Simulation summary

When Br2INaO2 (Cmcm, No. 63) is calculated with SevenNet-0 (machine-learned potential) (remark: doubtful: it relaxed to a cell whose proportions differ from the given one's by over 8%), the volume per atom is 28 Å3/atom. We ran MACE-MPA-0 (machine-learned potential) on spinel magnesium thioaluminate ((001) plane strained biaxially by +1%, remaining dimensions unchanged) and found that its strain-induced change in total energy is 2.131 meV/atom and its average of the two in-plane principal stresses (tension taken as positive) is 1.733 GPa. We ran DFT-PBE on argutite (germania) and found that its calculated minimum direct energy gap is 0.559 eV. As measured, GeO2 (P42/mnm) has a band gap of 4.68 eV (rutile, 10 K, optical absorption). When tungsten dinitride (P63/mmc, No. 194) is calculated with DFT-r2SCAN, the volume per atom is 10 Å3/atom. As measured, WN2 (R-3m) has a volume of 13.18 Å³/atom (diffraction). We ran DFT-r2SCAN on ordered Zr0.5Ti2.5N2O3 (Cm, No. 8) and found that its conduction-band effective mass is 1.37 m_e. When LaORbSe (Pmm2, No. 25) is calculated with DFT-PBEsol, the bulk modulus K is 28 GPa. When 2H-Si0.5Ge0.5 is calculated with PBE+SOC, the relative total energy (Imm2 phase taken as zero) is 19.92 meV/atom. When GaGe2SbTe5 (P3m1, No. 156) is calculated with DFT (LDA), the formation enthalpy is -0.1 eV per atom. When AlTaW4Zr2 (P4/mmm, No. 123) is calculated with SCAN (remark: doubtful: it includes the strain energy of another functional's geometry), the formation enthalpy is 0.2 eV per atom. When delta-TiCu (P4/mmm) (+2.4% uniaxial strain along [100]) is calculated with DFT-PBEsol, the volume per atom is 14 Å3/atom. In experiments on unstrained TiCu (P4/mmm), the volume is 14.08 Å³/atom (diffraction). We ran DFT-PBEsol on CoFe2Ni2 (R-3m, No. 166) (biaxial ε∥ = +1.5%, (0001) plane) and found that its volume per atom is 11 Å3/atom. We ran MACE-MPA-0+D3(BJ) (machine-learned potential) on α-cristobalite silica and found that its volume per atom is 14 Å3/atom. In experiments on it, the volume is 14.40 Å³/atom (338 K, diffraction). We ran DFT-PBEsol on BaO9Sn3Sr2 (P-3m1, No. 164) and found that its formation enthalpy is -2.3 eV per atom. When boron nitride (P-6m2, No. 187) (uniaxially strained by +1% along [11-20], zero transverse strain) is calculated with rev-vdW-DF2, the calculated E_gap is 4.3 eV. When unstrained BN (P-6m2) is measured, the optical gap is 6.04 eV (deep-UV cryogenic micro-photoluminescence of the exciton). When HfNiSi2 (Pmm2, No. 25) (at p = 20 GPa) is calculated with DFT-PBEsol, the cell length a is 3.648 Å, the length of lattice vector b is 12.45 Å, the unit cell dimension c is 4.556 Å, the density is 9.413 g cm⁻³, the mean nearest-neighbour distance is 2.375 Å and the shortest Si nearest-neighbour distance is 2.268 Å. When cadmium telluride (-0.5% axial strain in the [111] direction) is calculated with PET-OMAD-S+D3(BJ) (machine-learned potential), the strain-induced change in total energy is 0.144 meV/atom and the applied uniaxial stress (σ > 0 for tension) is -0.256 GPa.